CrOCl (Pmmn): calculated and measured properties

Formation energy
- calculated, PBEsol: -1.606 eV/atom
- calculated, optB86b-vdW: -1.749 eV/atom
- calculated, r²SCAN+U+rVV10: -1.936 eV/atom
- calculated, PBE: -1.601 eV/atom
- calculated, r²SCAN0: -2.162 eV/atom
- calculated, HSE06: -1.942 eV/atom
- calculated, r2SCAN: -2.013 eV/atom
- calculated, vdW-DF-cx: -1.686 eV/atom
- calculated, PBE+U: -1.933 eV/atom
- calculated, HSEsol: -1.995 eV/atom
- calculated, LDA: -1.723 eV/atom
- calculated, PBE0: -1.948 eV/atom
- calculated, vdW-DF2: -1.904 eV/atom
- calculated, BEEF-vdW: -1.693 eV/atom
- experiment: -139 kcal/mol, or -2.01 eV/atom (formation enthalpy)
- experiment: -566.47 kJ/mol, or -1.957 eV/atom (formation enthalpy, 298 K)

Density
- calculated, r²SCAN+rVV10: 3.64 g/cm³
- calculated, PBE: 3.15 g/cm³
- calculated, rev-vdW-DF2: 3.634 g/cm³
- calculated, r²SCAN+U+rVV10: 3.62 g/cm³
- calculated, PBE+U: 3.09 g/cm³
- calculated, r²SCAN+U: 3.46 g/cm³
- calculated, r2SCAN: 3.47 g/cm³
- experiment: 3.5 g/cm³

Band gap
- calculated, r²SCANh, on the r²SCAN+U+rVV10 structure: 2.83 eV
- calculated, PBE: 1.23 eV
- calculated, PBEsol with ACBN0's U's, on the r²SCAN+U+rVV10 structure: 1.09 eV
- calculated, rev-vdW-DF2: 0.59 eV
- calculated, G0W0@r²SCAN, on the r²SCAN+U+rVV10 structure: 3.09 eV
- calculated, r2SCAN: 1.57 eV
- calculated, r²SCAN0, on the r²SCAN+U+rVV10 structure: 4.74 eV
- calculated, PBEsol: 1.15 eV
- calculated, r²SCAN+DMFT at 600 K, paramagnetic, on the r²SCAN+U+rVV10 structure: 2.60 eV
- calculated, HSE06: 3.29 eV
- calculated, BEEF-vdW: 0.73 eV
- calculated, PBE0: 4.19 eV
- calculated, MS2: 2.55 eV
- calculated, G0W0@HSE06, on the r²SCAN+U+rVV10 structure: 4.13 eV
- experiment: 2.8 eV (bulk)
- experiment: 3.2 eV

Bulk modulus
- calculated, r²SCAN0: 38 GPa
- calculated, PBEsol: 25.9 GPa
- calculated, optB88-vdW, Reuss's bound, as under hydrostatic pressure: 30.7 GPa
- calculated, SCAN: 38.8 GPa
- calculated, HSEsol: 30.7 GPa
- calculated, PBE0: 26.8 GPa
- calculated, revPBE+D3: 44 GPa
- calculated, optB86b-vdW, Reuss's bound, as under hydrostatic pressure: 28.2 GPa
- calculated, LDA, Reuss's bound, as under hydrostatic pressure: 31.8 GPa
- calculated, revPBE+D3, Reuss's bound, as under hydrostatic pressure: 29.3 GPa
- calculated, LDA: 48.5 GPa
- calculated, PBE0, Reuss's bound, as under hydrostatic pressure: 2.48 GPa
- calculated, vdW-DF-cx: 35.5 GPa
- calculated, vdW-DF3-opt2: 45.7 GPa
- experiment: 29 GPa (orthorhombic FeOCl-type layered ambient phase, single crystal, single-crystal x-ray diffraction in diamond anvil cell)

Curie-Weiss temperature
- calculated, r²SCAN+U+rVV10: 127 K
- calculated, r²SCAN+U+rVV10 fit to orders: 127 K
- experiment: 19.2 K (from the magnetic susceptibility, on a single crystal)

Lattice thermal conductivity at 300 K
- calculated, r²SCAN+U+rVV10: 28 W/(m K)
- experiment: 2.18 W/(m K) (thermal conductivity, single crystal, along c, 300 K, frequency-domain thermoreflectance)
- experiment: 21.6 W/(m K) (thermal conductivity, single crystal, in the basal plane, 300 K, frequency-domain thermoreflectance)